* K2Y4(CN2)7 [C2/m]: HSE06 calculated direct band gap 3.74 eV
* K4Li4Mo3Se7 [Fm-3m]: r2SCAN volume 24 Å3/atom
* MgCuZn [Imma]: r2SCAN bulk modulus B0 93 GPa [measured: MgCuZn (phase not stated): bulk modulus = 58 GPa]
* Fe8Co2Si [C2/m]: r2SCAN volume 11 Å3/atom
* Sc2Tc3Si [P6_3/mmc]: r2SCAN bulk modulus B0 184 GPa
* Lu3TaO7 [P1]: r2SCAN mass density 9.91 g/cc, energy relative to the most stable decomposition products 13 meV per atom, cohesive energy Ec 7.38 eV per atom
* NbCoSi [Pnma]: r2SCAN average vacancy-set energy 2.83 eV
* scandium nitride [P6_3/mmc]: r2SCAN volume 11 Å3/atom [measured: ScN (Fm-3m): volume = 11.46 Å³/atom (diffraction)]
* NaAlSi2N4 [Pc]: r2SCAN+rVV10 net spin moment 0.0 μB per atom
* ScIrGa [Pnma]: r2SCAN net spin moment 0.0 μB per atom
* MgNbOsIr [F-43m]: r2SCAN bulk modulus B0 235 GPa
* SrTi2N3 [Immm], (010) surface: PBEsol vacuum work function 2.7 eV